Computed values

compound, symmetry, case, lab value, theory, remark, result
CrVBi2, P-3m1, +1.6% biaxial strain in the (0001) plane, -, PBE, -, theoretical band gap 0.00 eV
TiSiC2, P3m1, -, -, LDA, without LO-TO splitting, highest Γ-point phonon frequency 728 cm^-1
gamma-copper monochloride, -, -, "shear modulus = 8.9 GPa, Young's modulus = 24.8 GPa, Poisson's ratio = 0.396 (zincblende, Hill average from single-crystal stiffnesses, ultrasonic pulse), longitudinal speed of sound = 3.512 km/s (zincblende, Hill average from single-crystal stiffnesses, ultrasonic pulse)", GFN1-xTB (tight binding), -, isotropic shear modulus μ (Hill approximation) 12.66 GPa; modulus of elasticity (Hill average) 35.47 GPa; total energy per atom referenced to the wurtzite (B4) structure -5.03 meV atom⁻¹; ν (Hill average) 0.401; longitudinal sound velocity vl (polycrystalline) 4.412 km s⁻¹
orthorhombic PdNiSi2, Pmn2_1, -3% isotropic strain within the (100) plane, -, r2SCAN, -, average DOS within approximately ±0.2 eV of the Fermi level 0.224 states/eV per atom
rhombohedral Pd3Cu3Sn2, R-3m, -, -, PBE, -, atomic volume 15.5 A^3/atom
monoclinic BiSbTe3, Cm, -, -, LDA, doubtful, average DOS within approximately ±0.2 eV of the Fermi level 0.053 states/eV per atom
EuOs4Sb12, Im-3, "+3% uniaxial strain along [111], other dimensions held", "unstrained EuOs4Sb12 (Im-3): saturation moment per atom = 0.3529 μB (1.8 K, magnetisation)", PBE, -, magnetic moment per atom 0.36 Bohr magnetons per atom
triclinic ordered AgZn0.5Hg0.5AsS3, P1, -, -, LDA, -, formation enthalpy -0.33 eV atom⁻¹
hexagonal Pt6Si2Ge, P-6, +1.8% [0001]/[11-20] shear strain, -, PBEsol, -, mean nearest-neighbour (NN) spacing 2.457 angstrom; minimum first-shell coordination distance d_min of Ge 2.421 angstrom; maximum first-shell Ge–neighbour separation r_max 2.421 angstrom
cubic ordered LiGa0.5In0.5I3, Fm-3m, -, -, PBE, -, theoretical band gap 0.00 eV
rhombohedral VTaO4, R-3m, -, -, PBE, -, atomic volume 10.0 A^3/atom
orthorhombic MgCuOS, Pmmm, -, -, PBE, -, mass per unit volume 3.793 g/cm^3; mean nearest-neighbour (NN) spacing 2.159 angstrom; a 3.402 angstrom; b 3.781 angstrom; c-axis lattice parameter 4.625 angstrom; avg. NN distance at the Mg site (8 neighbors) 2.707 angstrom